We ran PBEsol+D3(BJ) on CuPt-type AlInP2 (-3% biaxial strain in the (0001) plane) and found that its E_strain is 21.96 meV per atom and its direction-averaged in-plane stress σ_ip (positive for tension) is -5.314 GPa. We ran SevenNet-l3i5 (machine-learned potential) on rhombohedral Zr2Hf3O4N [R3m, no. 160] and found that its lowest ω_opt(Γ) (< 0 if imaginary) is 42.95 cm^-1. When trigonal Al2NP [P3m1, no. 156] is calculated with PET-OMat-S (machine-learned potential), the bulk modulus is 114 GPa. When rhombohedral GaScMgO4 [R3m, no. 160] (+3% biaxial strain in the (0001) plane) is calculated with DFT (r2SCAN), the strain component in the direction normal to (0001) is -2.750 %. When orthorhombic Sn2PbBaO6 [Amm2, no. 38] (+3% biaxial strain in the (001) plane) is calculated with HSE06@PBE, the theoretical E_g is 1.6 eV. We ran DFT-PBE on orthorhombic PtTiSi2 [Pmn2_1, no. 31] (-1.5% biaxial strain in the (001) plane) and found that its V/N is 14 Å³/atom. We ran PET-OMat-S (machine-learned potential) on ZrNb2TiSi4 [Pmm2] (at 10 GPa) (remark: doubtful: this method may have relaxed the cell to another structure than the given one) and found that its V/N is 15 Å³/atom. When hexagonal Fe4MnV [P-6m2, no. 187] (+1.5% biaxial strain in the (0001) plane) is calculated with DFT-PBEsol (remark: doubtful), the V/N is 12 Å³/atom. When monoclinic HfMg4SiO8 [C2/m, no. 12] (+2% uniaxial strain along [010]) is calculated with SCAN, the theoretical E_g is 4.1 eV. When tetragonal GaNaF4 [I-4m2, no. 119] is calculated with DFT-PBE, the V/N is 14 Å³/atom. We ran DFT-PBE on HfTi2VO8 [Pmmm] (-2% uniaxial strain along [001]) and found that its magnetic moment per atom is 0.1 μB/atom. When Ga5Al3Se8 [P3m1] (-2% biaxial strain in the (0001) plane) is calculated with r2SCAN+rVV10, the theoretical E_g is 1.5 eV. We ran DFT-PBE on monoclinic Al2GaP3 [Cm, no. 8] (+1.5% uniaxial strain along [001]) and found that its lattice parameter along the a axis is 20.12 Å, its unit-cell edge length b is 3.877 Å, its c-axis lattice parameter is 6.482 Å, its crystallographic density D_x is 2.846 g/cm³, its mean nearest-neighbor separation is 2.384 Å and its d_min(Ga–first shell) is 2.386 Å. When orthorhombic Ni2Pt3MnCr2 [Cmmm, no. 65] is calculated with DFT-PBEsol (remark: not the ground state), the V/N is 13 Å³/atom. We ran r2SCAN+rVV10 on InVTe4 [P-6m2] (remark: doubtful) and found that its mean density of states in a window of roughly ±0.2 eV centred on E_F is 0.836 states/eV per atom. We ran PET-OMat-S (machine-learned potential) on monoclinic Nb2TaHfN4 [P2/m, no. 10] and found that its V/N is 11 Å³/atom. We ran DFT (r2SCAN) on orthorhombic TiZrSiGe [Pmmm, no. 47] (+1% uniaxial strain along [001]) and found that its mean density of states in a window of roughly ±0.2 eV centred on E_F is 0.438 states/eV per atom and its average Fermi velocity is 3.917 10⁵ m/s. When monoclinic V2TiHfN4 [P2/m, no. 10] is calculated with DFT-PBE (remark: doubtful: it includes the strain energy of another functional's geometry), the ΔE_f is -1.3 eV/atom. Measurements on unstrained MnK2S2 (Ibam) find a volume of 27.06 Å³/atom (diffraction). We ran DFT-PBEsol on orthorhombic MnK2S2 [Ibam, no. 72] (-0.8% uniaxial strain along [100]) and found that its V/N is 26 Å³/atom. When ZnPbO2 [P4mm] is calculated with HSE06@PBE, the theoretical E_g is 3.0 eV. We ran DFT-PBE on rhombohedral CoCdO2 [R3m, no. 160] (remark: not the ground state) and found that its average Fermi velocity is 1.418 10⁵ m/s and its maximum atom-resolved spin moment is 2.546 μB. When hexagonal WHfN2 [P-6m2, no. 187] is calculated with DFT (r2SCAN), the V/N is 11 Å³/atom. We ran PBE+D3(BJ) on Sn2S3Se [Cm] (+1.5% biaxial strain in the (100) plane) and found that its V/N is 24 Å³/atom. When cubic Rb2TeI6 is calculated with MACE-MPA-0 (machine-learned potential), the ΔE_f is -0.9 eV/atom. We ran DFT-PBE on trigonal AlGaInN3 [P3m1, no. 156] (at 1.5 GPa) and found that its lattice parameter along the a axis is 3.286 Å, its c-axis lattice parameter is 16.19 Å, its crystallographic density D_x is 5.562 g/cm³, its mean nearest-neighbor separation is 1.960 Å, its d_min(In–first shell) is 2.090 Å and its largest In–ligand distance in the first coordination shell is 2.195 Å. We ran DFT-PBEsol on rhombohedral AlTlPAs [R3m, no. 160] and found that its ΔE_f is -0.1 eV/atom. We ran PET-MAD-S 1.6 (machine-learned potential) on trigonal AlGaB2N4 [P3m1, no. 156] (-1.5% biaxial strain in the (0001) plane) and found that its V/N is 8 Å³/atom. We ran DFT-PBE on monoclinic Sn2ZrHfO8 [C2/m, no. 12] and found that its average Sn-site bond length (6 nearest neighbors) is 2.102 Å. When orthorhombic GaAuGeTe4 [Ama2, no. 40] is calculated with DFT-PBE, the V/N is 32 Å³/atom. When trigonal Sn3Se2Te [P-3m1, no. 164] (-0.75% biaxial strain in the (0001) plane) is calculated with DFT-PBEsol (remark: without LO-TO splitting), the maximum zone-center phonon frequency (no LO-TO splitting) is 154 cm^-1. When tetragonal NbLuO4 [I4_1/amd, no. 141] is calculated with MACE-MPA-0 (machine-learned potential), the lowest ω_opt(Γ) (< 0 if imaginary) is 42.02 cm^-1. When CuAu-type GaInAs2 (+1.5% biaxial strain in the (001) plane) is calculated with vdW-DF-C09, the lowest ω_opt(Γ) (< 0 if imaginary) is 61.38 cm^-1.